Boltzmann equation in PET-MAD, on a structure that the potential relaxed and DFT didn't run on Mg3N2 (Ia-3), temperature: 300, grain: 50 finished: off-diagonal share of the lattice thermal conductivity at 300 K in an MLIP-based BTE calculation = 8.02 %, τ_4ph⁻¹/τ_tot⁻¹ for heat-carrying phonons at T = 300 K (machine-learned potential, Boltzmann equation) = 1.8 %, MLIP-BTE mean free path Λ50 at 50% thermal conductivity accumulation at 300 K = 68.6 nm, MLIP lattice thermal conductivity in the a direction at 300 K from the phonon BTE = 14.23 W m⁻¹ K⁻¹, lattice thermal conductivity κb at 300 K from BTE calculations with an ML potential = 14.23 W m⁻¹ K⁻¹, κL,c(300 K) from MLIP + phonon BTE = 14.23 W m⁻¹ K⁻¹
Boltzmann equation in PET-MAD, on a structure that the potential relaxed and DFT didn't run on MgSiN2 (Pna21, no. 33), temperature: 300 finished: off-diagonal share of the lattice thermal conductivity at 300 K in an MLIP-based BTE calculation = 0.69 %, τ_4ph⁻¹/τ_tot⁻¹ for heat-carrying phonons at T = 300 K (machine-learned potential, Boltzmann equation) = 2.0 %, MLIP-BTE mean free path Λ50 at 50% thermal conductivity accumulation at 300 K = 181.1 nm, MLIP lattice thermal conductivity in the a direction at 300 K from the phonon BTE = 46.24 W m⁻¹ K⁻¹, lattice thermal conductivity κb at 300 K from BTE calculations with an ML potential = 49.84 W m⁻¹ K⁻¹, κL,c(300 K) from MLIP + phonon BTE = 49.51 W m⁻¹ K⁻¹
Boltzmann equation in PET-MAD, on a structure that the potential relaxed and DFT didn't run on Y2O2(O2) (C2/m, no. 12), temperature: 300 finished: off-diagonal share of the lattice thermal conductivity at 300 K in an MLIP-based BTE calculation = 1.00 %, τ_4ph⁻¹/τ_tot⁻¹ for heat-carrying phonons at T = 300 K (machine-learned potential, Boltzmann equation) = 4.0 %, MLIP-BTE mean free path Λ50 at 50% thermal conductivity accumulation at 300 K = 35.9 nm, MLIP lattice thermal conductivity in the a direction at 300 K from the phonon BTE = 18.58 W m⁻¹ K⁻¹, lattice thermal conductivity κb at 300 K from BTE calculations with an ML potential = 18.05 W m⁻¹ K⁻¹, κL,c(300 K) from MLIP + phonon BTE = 14.45 W m⁻¹ K⁻¹
Boltzmann equation in PET-MAD, on a structure that the potential relaxed and DFT didn't run on pyrochlore Cd2Ta2O7, temperature: 300 finished: off-diagonal share of the lattice thermal conductivity at 300 K in an MLIP-based BTE calculation = 33.82 %, τ_4ph⁻¹/τ_tot⁻¹ for heat-carrying phonons at T = 300 K (machine-learned potential, Boltzmann equation) = 20.5 %, MLIP-BTE mean free path Λ50 at 50% thermal conductivity accumulation at 300 K = 3.5 nm, MLIP lattice thermal conductivity in the a direction at 300 K from the phonon BTE = 2.50 W m⁻¹ K⁻¹, lattice thermal conductivity κb at 300 K from BTE calculations with an ML potential = 2.50 W m⁻¹ K⁻¹, κL,c(300 K) from MLIP + phonon BTE = 2.50 W m⁻¹ K⁻¹
Boltzmann equation in PET-MAD, on a structure that the potential relaxed and DFT didn't run on SnPN3 (P21, no. 4), temperature: 300 finished: off-diagonal share of the lattice thermal conductivity at 300 K in an MLIP-based BTE calculation = 0.89 %, τ_4ph⁻¹/τ_tot⁻¹ for heat-carrying phonons at T = 300 K (machine-learned potential, Boltzmann equation) = 8.1 %, MLIP-BTE mean free path Λ50 at 50% thermal conductivity accumulation at 300 K = 152.7 nm, MLIP lattice thermal conductivity in the a direction at 300 K from the phonon BTE = 8.99 W m⁻¹ K⁻¹, lattice thermal conductivity κb at 300 K from BTE calculations with an ML potential = 14.00 W m⁻¹ K⁻¹, κL,c(300 K) from MLIP + phonon BTE = 9.47 W m⁻¹ K⁻¹
Boltzmann equation in PET-MAD, on a structure that the potential relaxed and DFT didn't run on BeHgSi2As4 (I-4), temperature: 300 finished: off-diagonal share of the lattice thermal conductivity at 300 K in an MLIP-based BTE calculation = 0.44 %, τ_4ph⁻¹/τ_tot⁻¹ for heat-carrying phonons at T = 300 K (machine-learned potential, Boltzmann equation) = 11.3 %, MLIP-BTE mean free path Λ50 at 50% thermal conductivity accumulation at 300 K = 209.9 nm, MLIP lattice thermal conductivity in the a direction at 300 K from the phonon BTE = 12.05 W m⁻¹ K⁻¹, lattice thermal conductivity κb at 300 K from BTE calculations with an ML potential = 12.05 W m⁻¹ K⁻¹, κL,c(300 K) from MLIP + phonon BTE = 10.14 W m⁻¹ K⁻¹
Boltzmann equation in PET-MAD, on a structure that the potential relaxed and DFT didn't run on wurtzstannite Cu2ZnSnS4, temperature: 300 finished: off-diagonal share of the lattice thermal conductivity at 300 K in an MLIP-based BTE calculation = 2.00 %, τ_4ph⁻¹/τ_tot⁻¹ for heat-carrying phonons at T = 300 K (machine-learned potential, Boltzmann equation) = 17.0 %, MLIP-BTE mean free path Λ50 at 50% thermal conductivity accumulation at 300 K = 132.0 nm, MLIP lattice thermal conductivity in the a direction at 300 K from the phonon BTE = 7.34 W m⁻¹ K⁻¹, lattice thermal conductivity κb at 300 K from BTE calculations with an ML potential = 7.31 W m⁻¹ K⁻¹, κL,c(300 K) from MLIP + phonon BTE = 7.38 W m⁻¹ K⁻¹; vs experiment: Cu2ZnSnS4 (I-4): thermal conductivity 4.72 W/(m K) (300 K), thermal conductivity 5.1 W/(m K) (single crystal, 295 K, 3-omega method)
Boltzmann equation in PET-MAD, on a structure that the potential relaxed and DFT didn't run on wurtzite-derived MgGeN2, temperature: 300 finished: off-diagonal share of the lattice thermal conductivity at 300 K in an MLIP-based BTE calculation = 0.40 %, τ_4ph⁻¹/τ_tot⁻¹ for heat-carrying phonons at T = 300 K (machine-learned potential, Boltzmann equation) = 1.8 %, MLIP-BTE mean free path Λ50 at 50% thermal conductivity accumulation at 300 K = 242.1 nm, MLIP lattice thermal conductivity in the a direction at 300 K from the phonon BTE = 62.05 W m⁻¹ K⁻¹, lattice thermal conductivity κb at 300 K from BTE calculations with an ML potential = 60.42 W m⁻¹ K⁻¹, κL,c(300 K) from MLIP + phonon BTE = 68.21 W m⁻¹ K⁻¹
Boltzmann equation in PET-MAD, on a structure that the potential relaxed and DFT didn't run on baddeleyite-type NbON (P21/c), temperature: 300 finished: off-diagonal share of the lattice thermal conductivity at 300 K in an MLIP-based BTE calculation = 2.11 %, τ_4ph⁻¹/τ_tot⁻¹ for heat-carrying phonons at T = 300 K (machine-learned potential, Boltzmann equation) = 2.5 %, MLIP-BTE mean free path Λ50 at 50% thermal conductivity accumulation at 300 K = 46.3 nm, MLIP lattice thermal conductivity in the a direction at 300 K from the phonon BTE = 17.66 W m⁻¹ K⁻¹, lattice thermal conductivity κb at 300 K from BTE calculations with an ML potential = 18.72 W m⁻¹ K⁻¹, κL,c(300 K) from MLIP + phonon BTE = 19.54 W m⁻¹ K⁻¹
Boltzmann equation in PET-MAD, on a structure that the potential relaxed and DFT didn't run on hafnium tin oxide HfSnO4 (Cmmm, no. 65), temperature: 300 finished: off-diagonal share of the lattice thermal conductivity at 300 K in an MLIP-based BTE calculation = 0.66 %, τ_4ph⁻¹/τ_tot⁻¹ for heat-carrying phonons at T = 300 K (machine-learned potential, Boltzmann equation) = 3.5 %, MLIP-BTE mean free path Λ50 at 50% thermal conductivity accumulation at 300 K = 69.2 nm, MLIP lattice thermal conductivity in the a direction at 300 K from the phonon BTE = 27.12 W m⁻¹ K⁻¹, lattice thermal conductivity κb at 300 K from BTE calculations with an ML potential = 25.32 W m⁻¹ K⁻¹, κL,c(300 K) from MLIP + phonon BTE = 44.21 W m⁻¹ K⁻¹
Boltzmann equation in PET-MAD, on a structure that the potential relaxed and DFT didn't run on CuZn2GaS4 (I-42m), temperature: 300 finished: off-diagonal share of the lattice thermal conductivity at 300 K in an MLIP-based BTE calculation = 1.45 %, τ_4ph⁻¹/τ_tot⁻¹ for heat-carrying phonons at T = 300 K (machine-learned potential, Boltzmann equation) = 17.2 %, MLIP-BTE mean free path Λ50 at 50% thermal conductivity accumulation at 300 K = 236.4 nm, MLIP lattice thermal conductivity in the a direction at 300 K from the phonon BTE = 12.16 W m⁻¹ K⁻¹, lattice thermal conductivity κb at 300 K from BTE calculations with an ML potential = 12.16 W m⁻¹ K⁻¹, κL,c(300 K) from MLIP + phonon BTE = 11.82 W m⁻¹ K⁻¹
Boltzmann equation in PET-MAD, on a structure that the potential relaxed and DFT didn't run on magnesium indium oxide MgIn2O4 (Fd-3m, no. 227), temperature: 300, grain: 50 finished: off-diagonal share of the lattice thermal conductivity at 300 K in an MLIP-based BTE calculation = 2.36 %, τ_4ph⁻¹/τ_tot⁻¹ for heat-carrying phonons at T = 300 K (machine-learned potential, Boltzmann equation) = 4.0 %, MLIP-BTE mean free path Λ50 at 50% thermal conductivity accumulation at 300 K = 186.6 nm, MLIP lattice thermal conductivity in the a direction at 300 K from the phonon BTE = 24.49 W m⁻¹ K⁻¹, lattice thermal conductivity κb at 300 K from BTE calculations with an ML potential = 24.49 W m⁻¹ K⁻¹, κL,c(300 K) from MLIP + phonon BTE = 24.49 W m⁻¹ K⁻¹
Boltzmann equation in PET-MAD, on a structure that the potential relaxed and DFT didn't run on In2Se2S (Cc), temperature: 300 finished: off-diagonal share of the lattice thermal conductivity at 300 K in an MLIP-based BTE calculation = 2.40 %, τ_4ph⁻¹/τ_tot⁻¹ for heat-carrying phonons at T = 300 K (machine-learned potential, Boltzmann equation) = 12.8 %, MLIP-BTE mean free path Λ50 at 50% thermal conductivity accumulation at 300 K = 50.1 nm, MLIP lattice thermal conductivity in the a direction at 300 K from the phonon BTE = 3.07 W m⁻¹ K⁻¹, lattice thermal conductivity κb at 300 K from BTE calculations with an ML potential = 2.18 W m⁻¹ K⁻¹, κL,c(300 K) from MLIP + phonon BTE = 3.21 W m⁻¹ K⁻¹
Boltzmann equation in PET-MAD, on a structure that the potential relaxed and DFT didn't run on La3BiO6 (P21/c), temperature: 300 finished: off-diagonal share of the lattice thermal conductivity at 300 K in an MLIP-based BTE calculation = 49.24 %, τ_4ph⁻¹/τ_tot⁻¹ for heat-carrying phonons at T = 300 K (machine-learned potential, Boltzmann equation) = 6.4 %, MLIP-BTE mean free path Λ50 at 50% thermal conductivity accumulation at 300 K = 1.6 nm, MLIP lattice thermal conductivity in the a direction at 300 K from the phonon BTE = 0.79 W m⁻¹ K⁻¹, lattice thermal conductivity κb at 300 K from BTE calculations with an ML potential = 0.93 W m⁻¹ K⁻¹, κL,c(300 K) from MLIP + phonon BTE = 1.01 W m⁻¹ K⁻¹
Boltzmann equation in PET-MAD, on a structure that the potential relaxed and DFT didn't run on zinc beryllium sulfide Zn3BeS4 (I-42m, no. 121), temperature: 300, grain: 20 finished: off-diagonal share of the lattice thermal conductivity at 300 K in an MLIP-based BTE calculation = 0.45 %, τ_4ph⁻¹/τ_tot⁻¹ for heat-carrying phonons at T = 300 K (machine-learned potential, Boltzmann equation) = 9.4 %, MLIP-BTE mean free path Λ50 at 50% thermal conductivity accumulation at 300 K = 222.8 nm, MLIP lattice thermal conductivity in the a direction at 300 K from the phonon BTE = 19.06 W m⁻¹ K⁻¹, lattice thermal conductivity κb at 300 K from BTE calculations with an ML potential = 19.06 W m⁻¹ K⁻¹, κL,c(300 K) from MLIP + phonon BTE = 17.54 W m⁻¹ K⁻¹
Boltzmann equation in PET-OMat, on a structure that the potential relaxed and DFT didn't run on Ho2O2S (P-3m1, no. 164), temperature: 300 finished: off-diagonal share of the lattice thermal conductivity at 300 K in an MLIP-based BTE calculation = 0.66 %, τ_4ph⁻¹/τ_tot⁻¹ for heat-carrying phonons at T = 300 K (machine-learned potential, Boltzmann equation) = 5.2 %, MLIP-BTE mean free path Λ50 at 50% thermal conductivity accumulation at 300 K = 46.8 nm, MLIP lattice thermal conductivity in the a direction at 300 K from the phonon BTE = 15.08 W m⁻¹ K⁻¹, lattice thermal conductivity κb at 300 K from BTE calculations with an ML potential = 15.08 W m⁻¹ K⁻¹, κL,c(300 K) from MLIP + phonon BTE = 8.52 W m⁻¹ K⁻¹
Boltzmann equation in PET-MAD, on a structure that the potential relaxed and DFT didn't run on farringtonite Mg3(PO4)2, temperature: 300 finished: off-diagonal share of the lattice thermal conductivity at 300 K in an MLIP-based BTE calculation = 5.24 %, τ_4ph⁻¹/τ_tot⁻¹ for heat-carrying phonons at T = 300 K (machine-learned potential, Boltzmann equation) = 6.9 %, MLIP-BTE mean free path Λ50 at 50% thermal conductivity accumulation at 300 K = 23.3 nm, MLIP lattice thermal conductivity in the a direction at 300 K from the phonon BTE = 9.26 W m⁻¹ K⁻¹, lattice thermal conductivity κb at 300 K from BTE calculations with an ML potential = 5.68 W m⁻¹ K⁻¹, κL,c(300 K) from MLIP + phonon BTE = 7.92 W m⁻¹ K⁻¹